crystal	space group	system	method	remark	result	measured
GeBi4Te7	P-3m1	Mo_{Ge} defect, 1 out of 4	HSE	doubtful: the moment doesn't fit the electron count, so bands are partly filled on this k-mesh	theoretical maximum gap around the Fermi energy 0.932 eV; theoretical electronic gap between occupied and empty levels 0.000 eV; total spin magnetic moment of the cell 3 Bohr magnetons; highest spin magnetic moment among all atomic sites 2.580 Bohr magnetons	undoped GeBi4Te7 (layered, alternating Bi2Te3 quintuple and GeBi2Te4 septuple layers, PbBi4Te7 type, P-3m1): band gap = 0.17 eV (single crystal, 23 K, ARPES)
Zn6S5Se	P31m	(10-10) surface, 11.4 Å film	GAM	doubtful: it includes the strain energy of another functional's geometry	surface energy σ 0.36 J/m2	-
Sr2Ca2In2N	I41/amd	-	MACE-MPA-0 (machine-learned potential)	-	volume 27.5 Å^3/atom	-
(100) LaRhSiN surface	P4/nmm	film thickness 7.9 Å	r²SCAN	-	average DOS within approximately ±0.2 eV of the Fermi level 0.326 states/eV per atom	-
SbAsTe3	C2/m	Si_{Sb} defect, 1 out of 6	HSE06+D3(BJ)	doubtful: it includes the strain energy of another functional's geometry	ΔE_sub 0.60 eV	-
CuCd2GaTeS3	Cm	-	HSE	-	volumetric mass density 4.983 g cm⁻³; mean nearest-neighbour distance 2.411 Å; length of lattice vector a 8.236 Å; cell parameter along the b axis 8.123 Å; lattice parameter c 7.076 Å; lattice angle β of the conventional cell 125.0 deg	-
tungsten manganese boride (W2MnB2)	P4/mbm	neutral O_{i} defect, 30-atom cell, μi = μi(pure element)	r²SCAN	not the ground state; doubtful	formation energy 1.42 eV	-
SrCdAsI	R-3m	2D sheet, 2L	HSE06+D3	-	theoretical lowest direct bandgap 1.445 eV	-
Hf6GeAs2	P-62m	-	GGA-PBEsol	-	incompressibility 146 GPa	-
Mn6FeCo5 intermetallic	Immm	-	r²SCAN	doubtful: the cell isn't fully relaxed	volume 11.6 Å^3/atom	-
FePd2Cu intermetallic	-	slab cut parallel to the (100) plane, film thickness ca. 8 Å, Miller indices {110} in the underlying tetragonal lattice, Ag substitution at the outermost Cu positions	HISS	doubtful: the cells may be in different spin or electronic states, so their differences needn't come from the stated change	total magnetic moment per atom 0.98 μB/atom	-
Ti2IrRhCo2Al2	P-4m2	Hf_{Ti} defect, 1 out of 8	BEEF-vdW	-	average DOS within approximately ±0.4 eV of the Fermi level 0.495 states/eV per atom; degree of spin polarisation around EF 46.31 %; total spin magnetic moment of the cell 7.928 Bohr magnetons; highest spin magnetic moment among all atomic sites 0.982 Bohr magnetons	-
Ag4Al3 intermetallic	R3m	neutral Ag_{i} defect, simulation box of 28 atoms	HSE12s	doubtful	average DOS within approximately ±0.4 eV of the Fermi level 0.215 states/eV per atom	-
Li2CuAs	P-3m1	-	r2SCAN+SOC	-	average DOS within approximately ±0.4 eV of the Fermi level 0.062 states/eV per atom	-
Mg5YPt	Cmcm	Zn substituting for Pt, 1 in 6	GGA-PBEsol	-	ΔE_sub 1.99 eV	-
Nb2Pd9In intermetallic	P4/mmm	Cd_{Pd} defect (site 4 of 4), 1 out of 18	PET-OMat-S (machine-learned potential)	-	ΔE_sub 1.21 eV	-
ZrBrClI2	C2	-	DFT-LDA	doubtful: it includes the strain energy of another functional's geometry	formation energy -1.58 eV/atom	-
magnesium scandium selenide (Mg4ScSe5)	I4/mmm	-	DFT-LDA	-	average DOS within approximately ±0.4 eV of the Fermi level 0.265 states/eV per atom	-
AlB2-type ScB2	P6/mmm	Pb substituting for Sc, 1 in 8	DFT-LDA	-	average DOS within approximately ±0.4 eV of the Fermi level 0.319 states/eV per atom	-
Ga2Al4N5As	Cm	O substituting for N (site 2 of 5), 1 in 10	DFT-LDA	doubtful: it includes the strain energy of another functional's geometry	ΔE_sub -2.15 eV	-
Ca3MnNiO6	R-3c	-	HSE	not the ground state	theoretical maximum gap around the Fermi energy 4.133 eV; theoretical electronic gap between occupied and empty levels 4.133 eV; highest spin magnetic moment among all atomic sites 2.718 Bohr magnetons	ordered moment = 2.2 μB (for Mn, neutron powder diffraction)
Cd5SSe3Te	R3m	(11-20) surface, 4.3 Å film	r2SCAN+SOC	doubtful: it includes the strain energy of another functional's geometry	surface energy σ 0.28 J/m2	-
potassium sodium iron oxide (K3NaFe2O8)	P-3m1	Mn_{Fe} defect, 1 out of 4	sX-LDA	-	theoretical electronic gap between occupied and empty levels 1.445 eV; total spin magnetic moment of the cell 7 Bohr magnetons; highest spin magnetic moment among all atomic sites 3.337 Bohr magnetons	-
Ti2Cu3Al	Cmmm	-	r²SCAN	-	length of lattice vector a 4.155 Å; cell parameter along the b axis 12.79 Å; lattice parameter c 3.136 Å; volumetric mass density 6.247 g cm⁻³; mean nearest-neighbour distance 2.550 Å; shortest interatomic distance 2.488 Å	-
TiAl7 intermetallic	P2/m	-	WC	-	average DOS within approximately ±0.4 eV of the Fermi level 0.481 states/eV per atom	-
HfIr2Zn intermetallic	Fm-3m	(110) surface, film thickness 8.8 Å	GGA-PBEsol	-	surface energy σ 2.25 J/m2	-
vanadium tungsten silicide (V6WSi)	Pm-3	Mo_{V} defect, 1 out of 24	r²SCAN	-	ΔE_sub 0.03 eV	-
sodium lithium copper fluoride (NaLiCuF6)	P312	-	r²SCAN	-	length of lattice vector a 5.001 Å; lattice parameter c 4.882 Å; volumetric mass density 3.258 g cm⁻³; mean nearest-neighbour distance 1.893 Å; shortest interatomic distance 1.822 Å	-
La3GeS2	P-3m1	(11-20) surface, 4.2 Å film	PET-OMat-S (machine-learned potential)	-	surface energy σ 0.87 J/m2	-
Mg2Ru2Sn intermetallic	-	slab cut parallel to the (100) plane, around 10 Å in thickness, indices relative to the ordered structure's axes, outermost Mg exchanged for Ag	HSE	-	degree of spin polarisation around EF -13.32 %; highest spin magnetic moment among all atomic sites 1.780 Bohr magnetons	-
Au3CuIn2Sn6 intermetallic	P-3m1	(10-10) surface, film thickness 3.8 Å	HSE	-	average DOS within approximately ±0.2 eV of the Fermi level 0.420 states/eV per atom	-
Mg4RuRhIrAu	P2/m	-	optB88-vdW	doubtful: it includes the strain energy of another functional's geometry	ΔH_mix relative to Mg4Rh2IrAu (R-3m) and Mg4Ru2IrAu (R-3m) 2.471 meV/atom	-